When Sn3PtS4Se2Te2 (space group P1) is calculated with B3PW91, the computed bandgap is 1.31 eV.
When Cs3K2AgSb2 (space group R-3m) is calculated with r2SCAN+D4, the ΔHf is -0.53 eV/atom.
When B2 RhGa is calculated with DFT-r2SCAN, the cell volume per atom is 13.5 Å³ per atom. Experimentally, it has a volume of 13.55 Å³/atom (diffraction).
We ran DFT (LDA) on Sc2ZrAuCu2Al3 (space group Amm2) (remark: doubtful: it includes the strain energy of another functional's geometry) and found that its ΔHf is -0.55 eV/atom.
When SrNiSi (space group P4/nmm) is calculated with DFT-PBEsol, the stiffness matrix element C33 is 26.34 GPa, the stiffness matrix element C44 is 20.09 GPa, the Drude plasma energy ħω_p averaged over directions is 4.214 eV, the ħω_p,ab is 4.556 eV, the intraband plasma energy for polarisation parallel to the c axis is 3.429 eV and the mean ρ0 × λ over crystal directions is 14.42 10⁻¹⁶ Ω m².
We ran N12 on zinc-blende GaSb (remark: without LO-TO splitting) and found that its maximum zone-center phonon frequency (no LO-TO splitting) is 217 cm⁻¹. Experimentally, GaSb (F-43m) has a highest zone-centre phonon of 226 cm⁻¹ (by Raman scattering, on a bulk sample).
We ran DFT-PBEsol on AgGaSe2O8 (space group C2/m) and found that its compression modulus is 43 GPa.
When ordered RuGa0.5Al0.5 (space group Fm-3m) (using the Co2GaAl cell parameters) is calculated with SOGGA, the density of electronic states g(E) within roughly 0.2 eV on either side of the Fermi level is 0.651 states/eV per atom and the avg. Fermi velocity vF is 6.028 10⁵ m/s.
We ran rVV10 on Ga4Ge4Te3S (space group Pm) and found that its ΔHf is -0.27 eV/atom.
When Ge2As2O (space group Cmc21) is calculated with SevenNet-l3i5 (machine-learned potential), the cell volume per atom is 23.5 Å³ per atom.
We ran DFT-PBEsol on La4ZrPb3O4 (space group I4mm) and found that its cell volume per atom is 23.6 Å³ per atom.
We ran DFT-HSE06 on La4Cu2LiZnSi4 (space group Imm2) and found that its computed bandgap is 0.00 eV.
When Pb4Zn2SeTe5 (space group P3m1) is calculated with PET-OMat-S (machine-learned potential) (remark: without LO-TO splitting), the maximum zone-center phonon frequency (no LO-TO splitting) is 141 cm⁻¹.
We ran DFT-PBEsol on Ta2WGe6 (space group C222) and found that its ΔHf is -0.20 eV/atom.
We ran PET-MAD-S 1.6 (machine-learned potential) on Ag2ZnSiO4 (space group Pc) (+3% biaxial strain in (001), no Poisson relaxation) and found that its ΔE vs. the undeformed cell is 14.44 meV atom⁻¹ and its mean in-plane stress (negative in compression) is 5.745 GPa.
We ran DFT-PBEsol on In4N3As (space group Pmm2) (remark: without LO-TO splitting) and found that its maximum zone-center phonon frequency (no LO-TO splitting) is 522 cm⁻¹.